Relaxed structures from a DFT study of interstitial Cr in ZnS (F-43m)

They can include metastable forms and reference structures, such as a clean host or a free molecule. Learned potentials proposed many of the starting structures, and made any amorphous part.

A periodic cell (CrS64Zn64, charge +2, atomic moments summing to 3.4 μB), relaxed in r2SCAN:
129
Lattice="-10.7802 0 10.7802 0 10.7802 10.7802 -10.7802 10.7802 0" pbc="T T T"
Zn -0.009 0.017 0.01
Zn -2.685 2.68 0.009
Zn -2.685 0.017 2.685
Zn -5.376 2.728 2.682
Zn -0.008 2.681 2.685
Zn -8.086 5.399 2.699
Zn -5.389 8.078 2.697
Zn -8.096 10.751 2.684
S -4.035 4.057 4.038
S -6.736 6.736 4.039
S -9.438 9.415 4.037
S -12.126 12.126 4.05
Zn -5.356 0.093 5.356
Zn -8.087 2.735 5.388
Zn -2.675 2.73 5.379
Zn -10.779 5.4 5.389
Zn -5.386 5.4 5.388
Zn -8.087 8.078 5.387
Zn -2.695 8.077 5.389
Zn -10.794 10.749 5.379
Zn -5.386 10.74 5.388
Zn -8.114 13.387 5.359
S -6.737 4.06 6.738
S -9.438 6.736 6.737
S -4.035 6.736 6.738
S -12.152 9.406 6.74
S -6.736 9.412 6.737
S -9.444 12.084 6.741
S -14.808 12.169 6.74
S -12.1 14.846 6.742
Zn -8.117 0.092 8.117
Zn -10.798 2.73 8.095
Zn -5.387 2.735 8.086
Zn -8.088 5.4 8.087
Zn -2.695 5.399 8.086
Zn -10.779 8.078 8.085
Zn -5.386 8.078 8.087
Zn -8.087 10.741 8.086
Zn -2.676 10.748 8.094
Zn -13.441 10.83 8.051
Zn -10.814 13.424 8.052
Zn -5.358 13.386 8.116
Zn -16.067 8.354 8.206
Zn -8.199 15.907 8.211
S -9.439 4.057 9.436
S -12.148 6.732 9.422
S -6.736 6.736 9.436
S -9.442 9.417 9.442
S -4.033 9.415 9.436
S -12.127 12.125 9.44
S -6.741 12.082 9.445
S -17.512 12.169 9.445
S -14.811 14.834 9.442
S -12.104 17.519 9.423
S -14.738 9.533 9.518
S -9.516 14.714 9.52
Zn -8.098 2.728 10.792
Zn -10.784 5.392 10.782
Zn -5.388 5.4 10.776
Zn -13.445 8.068 10.812
Zn -8.084 8.077 10.777
Zn -5.374 10.749 10.79
Zn -16.204 10.83 10.815
Zn -10.775 10.776 10.775
Zn -8.048 13.425 10.817
Zn -13.479 13.479 10.776
Zn -10.808 16.186 10.813
Zn -13.47 18.864 10.783
S -12.127 4.042 12.128
S -14.832 6.731 12.11
S -9.422 6.731 12.145
S -17.514 9.409 12.107
S -12.127 9.438 12.127
S -6.738 9.408 12.147
S -20.204 12.126 12.129
S -14.816 12.125 12.128
S -9.437 12.125 12.127
S -4.049 12.126 12.127
S -17.513 14.844 12.147
S -12.126 14.813 12.127
S -6.74 14.844 12.108
S -14.831 17.521 12.146
S -9.421 17.521 12.11
S -12.127 20.21 12.128
Zn -10.809 8.068 13.441
Zn -8.049 10.829 13.438
Zn -16.204 13.426 13.438
Zn -13.444 16.186 13.441
Zn -13.47 5.392 13.472
Zn -13.478 10.776 13.478
Zn -10.775 13.479 13.478
Zn -18.891 16.148 13.494
Zn -16.143 18.889 13.493
Zn -10.784 18.865 13.473
S -9.516 9.534 14.736
S -14.736 14.714 14.736
S -12.105 6.732 14.832
S -14.81 9.418 14.812
S -17.511 12.084 14.811
S -12.126 12.126 14.815
S -6.742 12.169 14.809
S -20.203 14.79 14.83
S -9.443 14.833 14.814
S -12.15 17.52 14.833
S -14.83 20.243 14.829
S -17.515 17.514 14.956
Zn -8.187 8.354 16.046
Zn -16.058 15.907 16.041
Zn -21.534 16.152 16.144
Zn -13.499 18.888 16.144
Zn -10.812 10.831 16.203
Zn -13.439 13.425 16.203
S -12.1 9.405 17.514
S -14.808 12.082 17.514
S -9.445 12.169 17.515
S -17.516 14.739 17.518
S -12.153 14.847 17.513
S -20.064 17.514 17.519
Cr -17.519 17.51 17.518
S -14.971 17.514 17.515
S -17.517 20.301 17.516
Zn -13.502 16.152 18.89
Zn -21.535 18.886 18.891
S -17.52 17.514 20.08
S -12.127 12.126 20.205
S -14.83 14.789 20.206
S -20.205 20.244 20.206
Zn -16.144 16.149 21.54
Zn -18.892 18.89 21.542

A periodic cell (CrS64Zn64, atomic moments summing to 3.3 μB), relaxed in r2SCAN:
129
Lattice="-10.7802 0 10.7802 0 10.7802 10.7802 -10.7802 10.7802 0" pbc="T T T"
Zn -10.788 8.105 2.685
Zn -10.778 13.471 2.692
S -4.046 4.031 4.043
S -6.744 6.74 4.035
S -9.432 9.436 4.042
S -12.122 12.121 4.039
Cr -5.386 2.15 5.393
Zn -10.812 5.423 5.395
Zn -5.391 5.427 5.388
Zn -8.086 8.092 5.388
Zn -10.779 10.779 5.393
Zn -13.337 13.527 5.412
Zn -8.086 13.475 5.39
S -6.735 4.03 6.733
S -9.431 6.741 6.738
S -4.037 6.741 6.741
S -12.124 9.418 6.734
S -6.739 9.434 6.736
S -9.436 12.126 6.737
S -12.065 14.894 6.755
S -14.567 12.367 6.992
Zn -13.47 5.379 8.089
Zn -8.102 5.401 8.095
Zn -10.777 8.086 8.088
Zn -5.391 8.092 8.084
Zn -13.427 10.73 8.132
Zn -8.086 10.785 8.084
Zn -10.778 13.478 8.089
Zn -5.391 13.475 8.084
Zn -13.458 16.191 8.099
Zn -8.088 16.167 8.087
Zn -16.145 13.527 8.222
S -9.434 4.037 9.431
S -12.126 6.735 9.433
S -6.743 6.741 9.427
S -14.826 9.42 9.435
S -9.433 9.435 9.43
S -4.045 9.437 9.43
S -17.519 12.122 9.436
S -12.109 12.13 9.449
S -6.739 12.129 9.434
S -9.436 14.825 9.435
S -12.116 17.544 9.439
S -14.801 14.893 9.493
Zn -16.163 5.426 10.745
Zn -10.78 0.006 10.778
Zn -8.086 2.691 10.779
Zn -10.78 5.39 10.779
Zn -5.399 5.424 10.808
Zn -18.875 8.108 10.768
Zn -13.472 8.087 10.781
Zn -8.091 8.087 10.775
Zn -2.688 8.104 10.784
Zn -16.167 10.78 10.78
Zn -10.78 10.787 10.78
Zn -5.395 10.781 10.777
Zn -13.47 13.477 10.781
Zn -8.091 13.48 10.778
Zn -2.694 13.472 10.777
Zn -10.78 16.178 10.778
S -12.128 4.037 12.126
S -14.821 6.743 12.128
S -9.435 6.735 12.125
S -17.516 9.437 12.126
S -12.129 9.435 12.127
S -6.735 9.419 12.123
S -20.21 12.128 12.128
S -14.822 12.126 12.123
S -9.449 12.13 12.11
S -4.042 12.124 12.121
S -17.519 14.817 12.124
S -12.123 14.825 12.123
S -6.757 14.896 12.064
S -14.808 17.519 12.122
S -9.442 17.545 12.114
S -12.135 20.241 12.132
Zn -5.417 13.528 13.337
Zn -8.133 10.729 13.427
Zn -13.463 5.402 13.457
Zn -8.091 5.378 13.467
Zn -16.172 8.092 13.473
Zn -10.785 8.087 13.47
Zn -18.864 10.782 13.475
Zn -13.474 10.785 13.474
Zn -16.169 13.474 13.474
Zn -10.781 13.479 13.468
Zn -13.472 16.166 13.471
Zn -8.103 16.193 13.455
Zn -16.178 18.823 13.458
Zn -13.51 21.554 13.507
S -6.988 12.364 14.571
S -12.132 6.741 14.818
S -14.822 9.435 14.819
S -9.437 9.418 14.825
S -17.517 12.127 14.822
S -12.123 12.127 14.82
S -20.215 14.818 14.82
S -14.82 14.818 14.819
S -9.494 14.894 14.8
S -17.526 17.493 14.814
S -12.123 17.52 14.806
S -14.786 20.095 14.782
Zn -8.222 13.528 16.141
Zn -10.748 5.426 16.161
Zn -13.475 8.093 16.169
Zn -16.171 10.782 16.168
Zn -10.78 10.78 16.165
Zn -13.474 13.474 16.168
Zn -16.17 16.163 16.169
Zn -18.877 18.827 16.162
Zn -13.461 18.825 16.175
Zn -16.168 21.341 16.167
S -12.128 9.437 17.514
S -14.824 12.127 17.515
S -9.437 12.124 17.515
S -17.52 14.819 17.518
S -12.126 14.818 17.518
S -20.214 17.522 17.53
S -14.816 17.494 17.524
S -17.555 20.1 17.552
Zn -8.049 10.778 18.826
Zn -10.772 8.106 18.869
Zn -13.477 10.783 18.862
Zn -10.781 13.472 18.864
Zn -16.165 18.828 18.876
S -12.129 12.129 20.208
S -14.822 14.818 20.213
S -17.533 17.522 20.214
S -20.204 20.244 20.2

A periodic cell (CrS64Zn64, charge +1, atomic moments summing to 3.9 μB), relaxed in r2SCAN:
129
Lattice="-10.7802 0 10.7802 0 10.7802 10.7802 -10.7802 10.7802 0" pbc="T T T"
Zn -5.393 2.7 2.708
Zn -0.002 2.696 2.694
Zn -2.699 5.392 2.695
Zn -13.472 10.78 2.708
S -4.044 4.042 4.043
S -6.731 6.729 4.032
S -9.441 9.438 4.034
S -12.13 12.131 4.043
Zn -8.156 8.016 5.318
Zn -5.39 0.001 5.392
Zn -8.084 2.695 5.39
Zn -2.699 2.696 5.392
Zn -5.394 5.379 5.387
Zn -0.002 5.393 5.39
Zn -13.476 8.088 5.389
Zn -10.796 10.78 5.384
S -6.738 4.042 6.737
S -9.442 6.729 6.744
S -4.031 6.725 6.725
S -12.128 9.433 6.736
S -6.786 9.389 6.691
S -14.823 12.127 6.737
S -9.448 12.141 6.723
S -12.13 14.823 6.736
Zn -8.084 0.001 8.084
Zn -10.766 2.701 8.082
Zn -5.391 2.694 8.084
Zn -13.473 5.409 8.082
Zn -8.088 5.379 8.081
Zn -5.391 7.972 8.086
Zn -16.171 8.09 8.084
Zn -10.795 8.084 8.081
Zn -13.479 10.782 8.085
Zn -8.201 10.784 8.085
Cr -5.377 10.775 8.08
Zn -10.796 13.482 8.086
Zn -13.473 16.159 8.087
S -9.432 4.043 9.432
S -12.129 6.739 9.433
S -6.752 6.724 9.445
S -14.823 9.432 9.432
S -9.446 9.418 9.444
S -17.519 12.128 9.432
S -12.129 12.129 9.432
S -14.824 14.823 9.432
S -9.441 14.829 9.425
S -12.119 17.509 9.425
S -3.996 9.384 9.483
S -6.78 12.171 9.475
Zn -13.468 2.706 10.79
Zn -8.084 2.696 10.776
Zn -16.172 5.409 10.782
Zn -10.78 5.392 10.777
Zn -18.866 8.088 10.779
Zn -13.477 8.09 10.778
Zn -8.093 8.08 10.787
Zn -21.547 10.781 10.783
Zn -16.171 10.782 10.776
Zn -10.796 10.784 10.781
Zn -13.477 13.477 10.778
Zn -16.169 16.159 10.782
Zn -10.78 16.172 10.785
Zn -5.391 10.782 10.895
Zn -8.155 13.548 10.85
Zn -13.403 18.795 10.852
S -12.125 4.048 12.131
S -14.822 6.739 12.127
S -9.437 6.736 12.13
S -17.519 9.433 12.127
S -12.129 9.434 12.127
S -6.751 9.419 12.141
S -20.213 12.131 12.125
S -14.824 12.128 12.126
S -9.443 12.12 12.134
S -4.03 12.14 12.141
S -17.519 14.823 12.126
S -12.128 14.821 12.126
S -6.729 14.832 12.134
S -14.831 17.508 12.136
S -9.432 17.518 12.127
S -12.119 20.22 12.135
Zn -8.084 5.393 13.473
Zn -16.174 8.084 13.46
Zn -10.781 8.09 13.474
Zn -18.872 10.779 13.459
Zn -13.474 10.785 13.46
Zn -8.089 10.786 13.487
Zn -16.169 13.482 13.459
Zn -10.78 13.483 13.475
Zn -13.469 16.172 13.473
Zn -8.091 16.171 13.474
Zn -16.168 18.864 13.488
Zn -10.781 18.862 13.474
S -12.126 6.735 14.818
S -14.811 9.42 14.81
S -9.433 9.434 14.821
S -17.535 12.143 14.806
S -12.119 12.12 14.812
S -6.737 12.127 14.822
S -20.218 14.828 14.817
S -14.829 14.832 14.813
S -9.432 14.822 14.824
S -17.52 17.519 14.822
S -12.128 17.518 14.823
S -14.823 20.213 14.822
Zn -16.172 10.786 16.053
Zn -13.403 13.55 16.097
Zn -13.469 8.079 16.162
Zn -8.085 8.09 16.17
Zn -10.767 10.785 16.166
Zn -18.877 13.488 16.159
Zn -16.169 16.189 16.164
Zn -10.781 16.172 16.165
S -12.115 9.419 17.504
S -9.433 12.128 17.517
S -14.776 12.176 17.472
S -17.535 14.839 17.502
S -12.12 14.831 17.525
S -20.214 17.519 17.514
S -14.823 17.52 17.515
S -17.519 20.213 17.517
Zn -13.357 10.781 18.867
Zn -16.171 13.596 18.863
Zn -18.872 16.189 18.867
Zn -21.548 18.864 18.867
S -12.114 12.143 20.227
S -14.808 14.836 20.226
S -17.519 17.519 20.213
S -20.214 20.213 20.213

A periodic cell (CrS64Zn64, charge +3, atomic moments summing to 2.7 μB), relaxed in r2SCAN:
129
Lattice="-10.7802 0 10.7802 0 10.7802 10.7802 -10.7802 10.7802 0" pbc="T T T"
Zn 0 0.002 0.002
Zn -2.659 5.347 2.74
Zn -5.434 8.118 2.741
S -4.052 4.04 4.042
S -6.736 6.725 4.045
S -9.446 9.431 4.05
S -12.128 12.114 4.048
Zn -2.661 2.739 5.347
Zn -8.041 8.118 5.347
Zn -5.378 5.401 5.401
Zn -2.686 8.091 5.407
Zn -10.736 10.827 5.37
S -9.328 6.629 6.634
S -14.928 12.228 6.632
S -6.738 4.042 6.727
S -4.039 6.744 6.743
S -9.421 12.142 6.728
S -6.742 9.431 6.752
S -12.129 14.819 6.75
S -12.127 9.433 6.881
Zn -10.589 7.9 7.879
Zn -13.678 10.973 7.908
Zn -8.06 10.829 8.04
Zn -10.736 13.505 8.041
Zn -5.435 2.739 8.116
Zn -8.041 5.347 8.121
Zn -2.69 5.411 8.091
Zn -5.374 8.092 8.095
Zn -2.696 10.781 8.085
S -9.446 4.048 9.435
S -6.747 6.751 9.436
S -12.126 6.879 9.433
S -14.685 9.428 9.439
Cr -12.123 9.43 9.434
S -9.578 9.434 9.429
S -4.035 9.432 9.435
S -12.128 11.987 9.431
S -17.514 12.114 9.431
S -6.742 12.114 9.436
S -14.812 14.818 9.431
S -9.445 14.817 9.437
S -12.128 17.525 9.433
Zn -8.04 13.521 10.75
Zn -5.433 16.127 10.748
Zn -10.739 5.376 10.823
Zn -8.077 8.049 10.819
Zn -2.697 8.084 10.782
Zn -16.198 10.828 10.827
Zn -5.373 10.774 10.777
Zn -18.871 13.472 10.79
Zn -13.521 13.505 10.825
Zn -2.687 13.46 10.774
Zn -16.168 16.178 10.789
Zn -10.787 16.192 10.775
Zn -8.103 18.871 10.773
Zn -13.665 7.897 10.979
Zn -10.595 10.99 10.967
S -12.128 9.434 11.987
S -12.126 4.047 12.116
S -9.421 6.726 12.14
S -17.514 9.429 12.116
S -6.746 9.43 12.114
S -20.211 12.126 12.13
S -14.835 12.142 12.14
S -4.035 12.121 12.123
S -17.52 14.824 12.119
S -12.126 14.818 12.117
S -6.737 14.822 12.141
S -14.825 17.516 12.129
S -9.438 17.523 12.126
S -12.128 20.211 12.12
S -14.925 6.631 12.233
S -9.326 12.231 12.236
Zn -10.74 8.049 13.488
Zn -8.041 10.745 13.521
Zn -18.869 10.791 13.473
Zn -13.521 10.829 13.502
Zn -2.689 10.774 13.459
Zn -21.55 13.471 13.47
Zn -16.193 13.503 13.496
Zn -10.813 13.521 13.52
Zn -5.379 13.464 13.465
Zn -18.846 16.154 13.496
Zn -13.487 16.178 13.471
Zn -8.095 16.183 13.466
Zn -16.167 18.858 13.47
Zn -10.79 18.873 13.461
S -12.125 6.751 14.815
S -14.809 9.431 14.82
S -9.446 9.43 14.817
S -17.518 12.122 14.824
S -12.126 12.114 14.82
S -6.739 12.138 14.824
S -20.222 14.823 14.822
S -14.815 14.824 14.825
S -9.421 14.822 14.823
S -17.519 17.527 14.823
S -12.13 17.53 14.832
S -14.811 20.212 14.829
Zn -5.436 10.746 16.126
Zn -10.816 16.126 16.126
Zn -16.166 10.793 16.175
Zn -10.785 10.773 16.189
Zn -18.844 13.502 16.15
Zn -13.486 13.472 16.176
Zn -8.097 13.465 16.182
Zn -21.551 16.177 16.174
Zn -16.194 16.154 16.15
Zn -13.52 18.826 16.154
Zn -18.872 18.857 16.176
S -12.127 9.431 17.527
S -14.823 12.128 17.519
S -9.44 12.122 17.525
S -17.517 14.824 17.529
S -12.13 14.828 17.533
S -20.212 17.515 17.518
S -14.836 17.506 17.506
S -17.513 20.211 17.531
Zn -13.518 16.157 18.825
Zn -16.189 18.826 18.824
Zn -10.779 8.085 18.864
Zn -8.105 10.774 18.872
Zn -16.165 13.472 18.857
Zn -10.788 13.461 18.874
Zn -18.87 16.177 18.858
S -12.128 12.118 20.213
S -14.808 14.828 20.213
S -17.51 17.529 20.214
S -20.222 20.212 20.214

A periodic cell (CrS64Zn64, charge +2, atomic moments summing to 3.3 μB), relaxed in r2SCAN:
129
Lattice="-10.7802 0 10.7802 0 10.7802 10.7802 -10.7802 10.7802 0" pbc="T T T"
Zn -8.089 8.092 0.001
Zn -10.781 8.092 2.693
S -4.046 4.069 4.049
S -6.764 6.778 4.018
S -9.439 9.443 4.037
S -12.109 12.116 4.031
Cr -5.387 2.725 5.39
Zn -5.388 5.619 5.393
Zn -8.094 8.133 5.394
Zn -10.757 10.784 5.401
Zn -13.304 13.493 5.393
S -6.729 4.071 6.741
S -9.441 6.755 6.719
S -12.122 9.429 6.729
S -6.736 9.444 6.741
S -9.428 12.133 6.743
S -4.013 6.779 6.768
S -14.813 12.095 6.754
S -12.104 14.847 6.764
Zn -13.475 5.394 8.085
Zn -10.783 8.094 8.094
Zn -5.389 8.134 8.099
Zn -8.086 10.786 8.089
Zn -10.753 13.476 8.098
Zn -13.458 16.191 8.104
Zn -8.082 16.168 8.085
Zn -8.186 5.524 8.192
Zn -13.399 10.709 8.163
Zn -16.169 13.494 8.262
S -9.43 4.035 9.435
S -12.126 6.738 9.435
S -6.713 6.756 9.447
S -14.832 9.429 9.44
S -9.432 9.433 9.436
S -4.032 9.444 9.443
S -12.121 12.142 9.441
S -6.738 12.132 9.432
S -9.434 14.832 9.439
S -12.122 17.527 9.439
S -17.532 12.115 9.454
S -14.796 14.848 9.46
Zn -10.779 0.005 10.783
Zn -10.778 5.403 10.781
Zn -13.466 8.094 10.778
Zn -8.091 8.094 10.786
Zn -16.161 10.783 10.806
Zn -10.779 10.78 10.781
Zn -5.397 10.783 10.761
Zn -18.864 13.484 10.811
Zn -13.464 13.476 10.811
Zn -8.093 13.475 10.757
Zn -16.168 16.18 10.814
Zn -10.78 16.179 10.782
Zn -13.47 18.872 10.784
S -12.126 4.035 12.13
S -9.432 6.74 12.129
S -14.845 6.756 12.12
S -17.526 9.443 12.123
S -12.124 9.434 12.129
S -6.726 9.429 12.125
S -20.214 12.132 12.13
S -14.818 12.132 12.134
S -9.437 12.14 12.124
S -4.026 12.116 12.113
S -17.514 14.827 12.136
S -12.121 14.832 12.129
S -6.761 14.848 12.107
S -14.812 17.522 12.131
S -9.436 17.527 12.126
S -12.124 20.218 12.127
Zn -5.386 13.498 13.304
Zn -13.368 5.527 13.371
Zn -8.158 10.71 13.402
Zn -8.084 5.396 13.477
Zn -16.169 8.134 13.468
Zn -10.775 8.095 13.472
Zn -18.861 10.794 13.481
Zn -13.471 10.786 13.476
Zn -21.533 13.485 13.479
Zn -16.167 13.479 13.486
Zn -10.803 13.475 13.47
Zn -13.476 16.168 13.48
Zn -8.101 16.191 13.461
Zn -16.174 18.842 13.47
Zn -13.463 21.554 13.467
S -12.116 6.755 14.849
S -14.821 9.445 14.826
S -9.434 9.43 14.835
S -17.516 12.133 14.826
S -12.128 12.132 14.824
S -6.745 12.097 14.815
S -20.206 14.827 14.828
S -14.821 14.826 14.825
S -9.453 14.848 14.802
S -17.517 17.516 14.826
S -12.126 17.522 14.816
S -14.799 20.186 14.802
Zn -13.463 8.135 16.173
Zn -16.169 10.797 16.173
Zn -10.799 10.783 16.165
Zn -18.856 13.479 16.175
Zn -13.482 13.479 16.17
Zn -8.253 13.499 16.176
Zn -21.528 16.18 16.174
Zn -16.169 16.167 16.172
Zn -10.81 16.181 16.172
Zn -18.872 18.842 16.169
Zn -13.467 18.842 16.176
Zn -16.17 21.374 16.172
S -12.117 9.445 17.53
S -14.821 12.132 17.52
S -9.447 12.117 17.535
S -17.517 14.825 17.521
S -12.13 14.826 17.517
S -20.212 17.522 17.529
S -14.822 17.517 17.52
S -17.54 20.187 17.544
Zn -13.477 10.794 18.865
Zn -16.171 13.478 18.86
Zn -10.806 13.484 18.868
Zn -16.166 18.842 18.875
Zn -21.558 18.871 18.871
Zn -18.876 21.555 18.879
S -12.124 12.131 20.218
S -14.824 14.827 20.21
S -17.527 17.522 20.216
S -20.215 20.218 20.218
Zn -13.475 13.484 21.535
Zn -16.171 16.18 21.531

A periodic cell (CrS27Zn27, charge +3, atomic moments summing to 2.7 μB), relaxed in r2SCAN with forces of up to 0.10 eV/Å left:
55
Lattice="-8.0852 0 8.0852 0 8.0852 8.0852 -8.0852 8.0852 0" pbc="T T T"
Zn -5.402 5.395 0.037
Zn -5.401 2.731 2.704
Zn -8.071 5.397 2.707
Zn -5.358 8.102 2.747
Zn -2.71 5.453 2.758
Zn -8.268 10.646 2.908
S -4.046 4.053 4.056
S -6.743 6.753 4.054
S -9.519 9.36 4.143
Zn -2.698 2.776 5.413
Zn -5.346 5.463 5.375
Zn -0.036 5.452 5.432
Zn -8.025 8.115 5.408
Zn -5.359 10.776 5.42
S -9.515 6.836 6.673
S -4.038 6.76 6.749
S -12.038 9.355 6.677
S -6.732 9.454 6.768
S -9.429 12.146 6.771
S -6.726 4.064 6.879
Zn -8.259 5.58 7.933
Zn -13.336 10.601 7.912
Zn -2.675 5.461 8.062
Zn -5.346 8.129 8.062
Zn -0.036 8.097 8.076
Zn -8.072 10.817 8.117
Zn -2.7 10.769 8.08
Zn -10.778 8.102 8.176
S -12.26 12.127 9.442
S -9.307 4.061 9.472
Cr -6.719 4.068 9.469
S -6.733 6.612 9.469
S -12.136 6.743 9.458
S -9.421 9.456 9.453
S -4.046 9.456 9.457
S -14.824 9.569 9.465
S -6.736 12.14 9.456
S -9.421 14.83 9.458
Zn -2.698 8.103 10.741
Zn -8.12 8.131 10.848
Zn -10.77 10.77 10.836
Zn -13.246 13.688 10.942
S -14.823 12.148 12.015
S -9.421 12.138 12.146
S -9.426 6.755 12.154
S -12.128 9.451 12.155
S -6.729 9.456 12.15
S -12.032 14.917 12.253
Zn -10.778 8.11 13.486
Zn -5.456 8.1 13.504
Zn -8.121 10.763 13.486
Zn -10.775 13.417 13.509
S -9.44 9.439 14.84
S -12.135 12.133 14.859
S -14.825 14.825 14.86

A periodic cell (CrS27Zn27, charge +1, atomic moments summing to 3.9 μB), relaxed in r2SCAN:
55
Lattice="-8.0852 0 8.0852 0 8.0852 8.0852 -8.0852 8.0852 0" pbc="T T T"
Zn -0.097 2.686 2.682
Zn -5.379 7.973 2.682
S -4.028 4.029 4.026
S -6.736 6.718 4.044
S -9.436 9.409 4.043
Zn -2.691 2.696 5.372
Zn -10.767 5.389 5.382
Zn -5.377 5.37 5.365
Zn -0.045 5.439 5.436
Zn -2.625 8.019 5.447
Zn -8.083 8.076 5.382
Zn -5.378 10.771 5.484
S -6.742 4.046 6.716
S -9.425 6.727 6.724
S -4.052 6.722 6.724
S -12.103 9.406 6.711
S -6.738 9.408 6.735
S -9.424 12.109 6.731
Zn -5.379 2.687 7.962
Zn -2.635 5.443 8.022
Zn -0.05 8.025 8.023
Zn -8.085 5.391 8.068
Zn -10.765 8.073 8.069
Zn -5.377 8.091 8.081
Zn -8.069 10.778 8.076
Zn -2.695 10.769 8.081
Zn -5.387 13.46 8.078
S -9.435 4.042 9.406
S -12.107 6.711 9.408
S -6.739 6.738 9.404
S -14.854 9.386 9.377
S -9.408 9.409 9.407
S -4.035 9.426 9.427
S -6.729 12.116 9.418
S -12.076 12.16 9.379
S -9.418 14.806 9.439
Zn -10.775 5.379 10.772
Zn -5.378 5.492 10.764
Zn -8.07 8.082 10.772
Zn -2.693 8.086 10.765
Cr -13.453 10.767 10.776
Zn -10.661 10.771 10.77
Zn -5.384 10.778 10.767
Zn -8.063 13.459 10.768
S -9.423 6.726 12.11
S -6.725 9.42 12.11
S -9.41 12.128 12.13
S -12.104 14.824 12.129
S -12.07 9.374 12.166
S -14.854 12.161 12.155
Zn -5.388 8.083 13.455
Zn -8.063 10.769 13.451
S -9.417 9.438 14.811
S -12.103 12.128 14.822
S -14.805 14.813 14.817

A periodic cell (CrS27Zn27, charge +3, net moment 3 μB), relaxed in HSE06:
55
Lattice="-8.0852 0 8.0852 0 8.0852 8.0852 -8.0852 8.0852 0" pbc="T T T"
Zn -2.702 2.709 0.014
Zn -2.702 0.042 2.686
Zn -5.373 2.708 2.687
Zn -5.565 7.929 2.886
S -4.033 4.056 4.036
S -9.433 9.454 4.042
S -6.815 6.663 4.136
Zn -2.654 2.76 5.38
Zn -5.312 5.413 5.394
Zn -8.075 8.172 5.391
S -6.827 4.154 6.643
S -9.334 6.662 6.65
S -4.037 6.767 6.749
S -6.724 9.456 6.748
S -9.421 12.154 6.735
S -12.117 9.453 6.892
Zn -5.582 2.911 7.923
Zn -10.589 7.933 7.89
Zn -2.65 5.434 8.048
Zn -8.061 10.85 8.049
Zn -5.372 8.127 8.099
Zn -8.079 5.416 8.154
S -9.435 4.055 9.436
S -6.724 6.768 9.433
S -12.118 6.909 9.434
S -14.672 9.446 9.445
Cr -12.116 9.456 9.433
S -9.577 9.453 9.428
S -4.036 9.454 9.436
S -12.121 12.004 9.438
S -6.72 12.142 9.436
S -9.435 14.851 9.439
Zn -8.078 13.504 10.717
Zn -8.099 2.761 10.822
Zn -10.743 5.411 10.812
Zn -5.427 5.438 10.824
Zn -8.075 8.081 10.811
Zn -10.594 11.003 10.965
S -12.125 9.454 11.982
S -9.426 6.759 12.133
S -6.726 9.45 12.122
S -14.822 12.153 12.136
S -12.121 14.854 12.124
S -9.328 12.24 12.228
Zn -8.08 5.424 13.477
Zn -10.746 8.083 13.483
Zn -5.418 8.082 13.47
Zn -8.08 10.731 13.478
Zn -13.508 10.85 13.496
Zn -10.842 13.502 13.477
S -9.434 9.451 14.833
S -12.122 12.144 14.836
S -14.819 14.844 14.825
Zn -8.091 8.079 16.142
Zn -13.501 13.497 16.142

A periodic cell (CrS27Zn27, charge +2, net moment 4 μB), relaxed in HSE06 with forces of up to 0.10 eV/Å left:
55
Lattice="-8.0852 0 8.0852 0 8.0852 8.0852 -8.0852 8.0852 0" pbc="T T T"
Zn -2.646 0.089 2.677
Zn -5.381 2.717 2.707
Zn -2.675 5.351 2.708
Zn -5.405 7.983 2.681
S -4.027 4.027 4.056
S -6.752 6.668 4.056
S -9.39 9.471 4.06
Zn -8.073 8.073 5.339
Zn -5.412 0.09 5.435
Zn -5.381 5.353 5.403
Zn -2.65 7.981 5.43
Zn -10.761 10.803 5.404
Zn -10.668 5.653 5.515
Zn -5.486 10.506 5.527
S -6.735 4.01 6.752
S -4.03 6.669 6.775
S -9.338 6.805 6.832
S -6.8 9.322 6.832
S -12.107 9.468 6.773
S -9.405 12.129 6.757
Zn -10.74 2.686 8.065
Zn -8.072 5.322 8.098
Zn -16.155 8.085 8.098
Zn -10.831 8.073 8.096
Zn -5.309 8.072 8.102
Zn -13.49 10.769 8.126
Zn -8.071 10.816 8.099
Zn -10.735 13.468 8.128
Zn -5.406 13.47 8.07
S -9.407 4.008 9.445
S -12.108 6.67 9.424
S -6.804 6.806 9.365
S -9.338 9.322 9.369
S -4.032 9.469 9.424
S -6.735 12.13 9.442
S -14.788 9.393 9.46
S -9.432 14.838 9.452
S -12.111 12.106 9.591
Zn -5.475 5.649 10.677
Zn -10.657 10.507 10.667
Zn -16.109 10.768 10.769
Zn -8.114 13.473 10.761
Zn -8.068 8.072 10.86
S -9.387 6.666 12.142
S -12.111 9.334 12.142
S -6.752 9.472 12.138
S -14.644 12.107 12.147
Cr -12.113 12.105 12.141
S -9.58 12.11 12.136
S -12.115 14.901 12.141
Zn -8.12 10.77 13.511
Zn -16.112 13.47 13.52
S -12.116 12.11 14.691
S -9.437 9.391 14.824
S -14.794 14.836 14.829
